First-principles data

| compound | symmetry | system | method | average volume per atom [Å³/atom] | observed |
|---|---|---|---|---|---|
| cubic Cs2GeCl6 | Fm-3m | biaxially strained by -1.5% in the (001) plane | PET-MAD-S 1.6 (machine-learned potential) | 30 | unstrained Cs2GeCl6 (Fm-3m): volume 29.56 Å³/atom (diffraction) |
| tetragonal Sr2HfZrO6 | I4/m | - | DFT-PBEsol | 14 | - |
| Ga2AlNP2 | Imm2 | at 20 GPa | DFT-PBEsol | 14 | - |
| tetragonal ordered Al0.5Ga0.5P | P-4m2 | biaxially strained by -1% in the (001) plane | DFT-PBEsol | 20 | - |
| SrCaAsI | Pmm2 | +1% biaxial strain in the (001) plane | DFT-PBEsol | 43 | - |
| hexagonal CoPd | P-6m2 | - | EAM (force field) | 13 | - |
| hexagonal Ca3ZrCAs2 | P-6m2 | - | DFT-PBEsol | 24 | - |
| orthorhombic RbTmCoF6 | Imma | - | PBE+U | 19 | - |
| tetragonal ordered Hf0.25Zr0.75O2 | I-42m | biaxially strained by +0.8% in the (110) plane | DFT-PBE | 12 | - |
| rhombohedral NaLiNb2O6 | R3 | - | DFT-PBE | 12 | - |
| hexagonal GaAs | P6_3/mmc | - | DFT-PBEsol | 19 | GaAs (F-43m): volume 22.59 Å³/atom (diffraction) |
| monoclinic FeCoNi | P2/m | uniaxial strain ∥ [001]: -0.8% | DFT-PBE | 11 | - |
| monoclinic TiMo3N4 | P2/m | biaxially strained by -0.8% in the (001) plane | DFT-PBEsol | 10 | - |
| trigonal ordered In0.375Al0.625P | P3m1 | - | PET-MAD-S 1.6 (machine-learned potential) | 22 | - |
| alpha-quartz GeO2 | P3_221 | under 4.5 GPa | AM05 | 13 | GeO2 (P3221) at ambient pressure: volume 13.53 Å³/atom (diffraction) |
| orthorhombic ordered VSe0.5S0.5 | Imm2 | - | PET-MAD-S 1.6 (machine-learned potential) | 14 | - |